First-principles data

At the LDA level, an isolated sheet of ordered Sn0.5Ge0.5Se2 (P2/m) (1 layer) shows a VBM depth below vacuum of 5.82 eV.
At the PBE+D3(BJ) level, tetradymite-type Sb2SeTe2 (R-3m) (under -0.8% of biaxial strain in the (0001) plane (on the ordered crystal's own axes)) shows a lattice constant a of 4.153 Å and a cell length c of 29.54 Å. Experiment gives unstrained Sb2SeTe2 (rhombohedral tetradymite, R-3m) a = 4.178, c = 29.896 Å (300 K, hexagonal setting, powder XRD).
At the PET-MAD-S 1.6 (machine-learned potential) level, K2PtCl6-type Rb2WCl6 shows an average volume per atom of 27.0 Å³/atom. In the lab, it shows a volume of 27.42 Å³/atom (293 K, diffraction).
According to PBE, C2 Nb1 V1 (P-6) (remark: doubtful: it includes the strain energy of another functional's geometry) has a formation energy from the elements of -0.01 eV atom⁻¹.
At the LDA level, a neutral P-on-Al antisite in Al2PAs (P-4m2) (32-atom cell, from the pure elements) (remark: doubtful: it includes the strain energy of another functional's geometry) shows an energy of formation of 2.78 eV.
According to LDA, a sheet of α-TiNBr (Pmmn) (1 layer) has a cleaving energy of 0.15 J/m².
According to PW91, B27 TiSi(010) surface (5.5 Å film) has a DOS near EF (about ±0.2 eV) of 0.599 states/eV per atom.
According to LDA, Ga substituting for Si in β-cristobalite SiO2 (I-42d) (under +1% of biaxial strain in the (001) plane, 1 in 8) has a computed widest gap in the density of states around EF of 5.257 eV and a computed E_LUMO − E_HOMO of 0.000 eV. When undoped SiO2 (quartz, P3121) is measured, the band gap is 9.0 eV (approximate).
According to PBE+D3(BJ), fcc LaH3 (remark: doubtful) has a DOS near EF (about ±0.2 eV) of 0.024 states/eV per atom.
According to GFN1-xTB (tight binding), C1 Ge1 Si6 (R3) (remark: doubtful: the reference from which the result counts may be unsound) has a mixing energy relative to GeSi3 and CSi3 in the R-3 structure of 127.8 meV per atom.
According to PBE+D3(BJ), S1 Se4 Ta2 (Cm) has an average volume per atom of 21.9 Å³/atom.
According to PET-OMAD-S (machine-learned potential), Pb1 S1 Se1 Sn1 (P3m1) has a bulk elastic modulus of 30 GPa.
According to r²SCAN+D3(BJ), PtSeS (P3m1) has a DOS near EF (about ±0.4 eV) of 0.092 states/eV per atom.
At the PBEsol level, Ge1 Hf1 N8 Si3 Sn1 (Pm) shows an average volume per atom of 12.5 Å³/atom.
At the PBEsol level, Ge1 Mg2 N4 Si1 (Pc) shows a lattice constant a of 5.087 Å, a b of 5.388 Å and a cell length c of 8.278 Å.
According to r2SCAN, Cd4 Hg1 S1 Se5 Zn1 (P1) has a crystallographic density Dx of 5.799 g cm⁻³, a mean NN distance of 2.546 Å, a lattice constant a of 8.155 Å, a b of 8.517 Å, a cell length c of 10.98 Å and a Hg–neighbour distance averaged over the 4 closest atoms of 2.675 Å.
At the PBE level, As1 Nb6 P5(010) surface (Imm2) (10.0 Å film) shows an E_vac − EF of 4.71 eV.
At the SevenNet-0 (machine-learned potential) level, the (11-20) surface of NaBiF4 (R-3m) (4.1 Å film) shows a surface energy of 0.22 J/m².
According to PBEsol, a neutral N vacancy defect (next to 2 Ga and 2 In) in Al1 Ga1 In1 N3 (Imm2) (30-atom cell, from the pure elements) has an energy of formation of 2.38 eV.
At the HSE06@PBE level, an isolated sheet of 1T-GeI2 (3 layers) shows an EA of 3.44 eV.
According to PBEsol, a neutral Pd vacancy in Li2CdPd (Fm-3m) (32-atom cell) has a DOS near EF (about ±0.4 eV) of 0.336 states/eV per atom.
At the PBE+D3 level, Pb2SnSiO6 (R-3) shows an electron band mass of 0.46 mₑ.
At the LDA level, tetragonal CuZr2 (remark: doubtful: it includes the strain energy of another functional's geometry) shows a formation energy from the elements of -0.12 eV atom⁻¹. When it is measured, the formation enthalpy is -32.85 kJ/mol (high-temperature calorimetry).
At the optB86b-vdW level, α-quartz GeO2(0001) surface (9.6 Å film) shows a VBM depth below vacuum of 8.43 eV.
According to r²SCAN+SOC, substitutional Ru on the Ta site (site 2 of 2) in N2 Ta1 W1 (Pmm2) (1 in 6) has a DOS near EF (about ±0.4 eV) of 0.334 states/eV per atom.
At the PBEsol level, zircon-type ScPO4 (I41/amd) (remark: doubtful) shows an electron band mass of 2.41 mₑ.
According to r²SCAN+D3(BJ), an isolated sheet of Bi1 I1 Te1 (P3m1) (1 layer) has a cleaving energy of 0.24 J/m².
According to PBEsol, Br1 Cl1 H6 Li8 O6 (Pm) has a formation energy from the elements of -1.68 eV atom⁻¹.
According to PBE0@PBE, an isolated sheet of 1T-SnS2 (2 layers) has an EA of 4.64 eV. Measurements on SnS2 (P-3m1) find an electron affinity of 4.16 eV (single crystal, 300 K, slight surface contamination, possible band bending, XPS and IPES).
According to LDA, Al1 B1 N2(11-20) surface (R3m) (8.6 Å film) has an EA of 2.99 eV.
According to MACE-MPA-0 (machine-learned potential), substitutional S on the N site in cubic spinel Ge3N4 (1 in 16) has a ΔE_sub of 2.23 eV.
At the HSE06@PBE level, a neutral N self-interstitial in β-Si3N4 (P63/m) (28-atom cell) (remark: doubtful) shows a computed widest gap in the density of states around EF of 2.226 eV. In the lab, undoped Si3N4 (amorphous) shows a band gap of 5.0 eV (298 K).